Simulation summary

Q: What does DFT-r2SCAN give for V2Cu2AlIn (space group P4/nmm) (2 + 2 superlattice)?
A: The E_form is -0.09 eV/atom.

Q: What does DFT-PBEsol give for trigonal Sc2CuAl3 (space group P3m1, No. 156)?
A: The E_form is -0.43 eV/atom.

Task: estimate the vdW-DF-cx result for orthorhombic VAu2 (space group Immm, No. 71) (remark: doubtful: it includes the strain energy of another functional's geometry).
Answer: E_form 0.03 eV/atom

Task: estimate the DFT-PBEsol result for monoclinic Ba2SrMgS4 (space group P2/m, No. 10).
Answer: E_form -1.88 eV/atom

Task: estimate the DFT-r2SCAN result for tetragonal Sc2Ag2Cu2InGa (space group P-4m2, No. 115) (superlattice with a 3 + 3 repeat).
Answer: E_form -0.32 eV/atom

Task: estimate the r2SCAN+D4 result for orthorhombic CsAuSeS (space group Pmc21, No. 26) (superlattice with a 2 + 2 repeat) (remark: doubtful: it includes the strain energy of another functional's geometry).
Answer: E_form -0.71 eV/atom

Q: What does MS-PBEl give for cubic CrFeGe2 (space group Fm-3m, No. 225) (remark: doubtful: it includes the strain energy of another functional's geometry)?
A: The E_form is 0.10 eV/atom.

Q: What does PET-OMat-S (machine-learned potential) give for NbVRu3Ge2 (space group R3m) (2 + 2 superlattice)?
A: The E_form is -0.32 eV/atom.

Task: estimate the DFT-HSE06 result for rhombohedral Ba2La4FeCo (space group R3m, No. 160) (superlattice with a 1 + 1 repeat).
Answer: E_form 0.34 eV/atom

Task: estimate the TM result for TiCo2Rh (space group P4/mmm) (remark: doubtful: it includes the strain energy of another functional's geometry).
Answer: E_form -0.34 eV/atom

Task: estimate the N12 result for tetragonal Mo4IrRhCo2 (space group P4/nmm, No. 129) (superlattice with a 2 + 2 repeat).
Answer: E_form -0.11 eV/atom

Task: estimate the BEEF-vdW result for Ca4NiCo3 (space group Pmm2) (remark: doubtful: it includes the strain energy of another functional's geometry).
Answer: E_form 0.11 eV/atom

Q: What does DFT-PBEsol give for Ti2In (space group Cmcm)?
A: The E_form is -0.20 eV/atom.

Task: estimate the RPA@PBEsol result for tetragonal Ta2VFe (space group P4/mmm, No. 123) (remark: doubtful: it includes the strain energy of another functional's geometry).
Answer: E_form -0.09 eV/atom

Task: estimate the MACE-MPA-0 (machine-learned potential) result for orthorhombic Ba4Sr6PdPt (space group Pmmn, No. 59) (superlattice with a 2 + 2 repeat).
Answer: E_form -0.29 eV/atom

Task: estimate the PET-OMAD-S (machine-learned potential) result for orthorhombic PdAg2Au2 (space group Pmmn, No. 59) (superlattice with a 2 + 2 repeat).
Answer: E_form -0.06 eV/atom

Q: What does SCAN give for 3R-TaS2 (space group R3m) (remark: doubtful: it includes the strain energy of another functional's geometry)?
A: The E_form is -1.14 eV/atom.
Measurements on TaS2 (P63/mmc) find a formation enthalpy of -354 kJ/mol (powder, Kubaschewski's thermochemical tables).

Task: estimate the SOGGA result for trigonal Na2SrSeS (space group P-3m1, No. 164) (superlattice with a 4 + 4 repeat).
Answer: E_form -1.40 eV/atom

Task: estimate the DFT-r2SCAN result for CuPtCo2O4 (space group P2/c) (2 + 2 superlattice).
Answer: E_form -1.08 eV/atom

Task: estimate the DFT-r2SCAN result for orthorhombic CoNiFeCu (space group Pmn21, No. 31) (superlattice with a 2 + 2 repeat) (remark: doubtful: it includes the strain energy of another functional's geometry).
Answer: E_form 0.07 eV/atom

Q: What does DFT-r2SCAN give for Mg2Au4AlGa (space group P-3m1) (1 + 1 superlattice)?
A: The E_form is -0.50 eV/atom.

Task: estimate the DFT-HSE06 result for tetragonal MnFeNi4GaSi (space group P4mm, No. 99) (superlattice with a 2 + 2 repeat) (remark: doubtful: it includes the strain energy of another functional's geometry).
Answer: E_form -0.39 eV/atom

Task: estimate the TPSS result for rhombohedral V3Mo3Sn2 (space group R32, No. 155) (superlattice with a 1 + 1 repeat) (remark: doubtful: it includes the strain energy of another functional's geometry).
Answer: E_form -0.13 eV/atom

Task: estimate the MS-B86bl result for tetragonal Nb2CoIrSi2 (space group P-4m2, No. 115) (superlattice with a 1 + 1 repeat).
Answer: E_form -0.65 eV/atom

Q: What does RPA@r2SCAN give for cubic CaCuSb (space group F-43m, No. 216)?
A: The E_form is -0.70 eV/atom.

Task: estimate the PET-MAD-S 1.6 (machine-learned potential) result for Ti4WRu3 (space group P4/mmm).
Answer: E_form -0.64 eV/atom

Task: estimate the DFT (LDA) result for rhombohedral ordered ZnSe0.25Te0.75 (space group R3m, No. 160) (remark: doubtful: it includes the strain energy of another functional's geometry).
Answer: E_form -0.31 eV/atom

Task: estimate the AM05 result for MnNbCo4 (space group F-43m) (1 + 1 superlattice) (remark: doubtful: it includes the strain energy of another functional's geometry).
Answer: E_form -0.10 eV/atom

Task: estimate the RPA@r2SCAN result for tetragonal HfMn2P2 (space group I4/mmm, No. 139).
Answer: E_form -0.73 eV/atom

Task: estimate the DFT-HSE06 result for orthorhombic CaPb2Te3 (space group Immm, No. 71).
Answer: E_form -0.92 eV/atom

Task: estimate the DFT-PBEsol result for MnCrB4 (space group P6/mmm) (2 + 2 superlattice).
Answer: E_form -0.35 eV/atom

Task: estimate the PET-OMat-S (machine-learned potential) result for monoclinic MnFeCo2Si2 (space group P21/c, No. 14) (superlattice with a 2 + 2 repeat).
Answer: E_form -0.43 eV/atom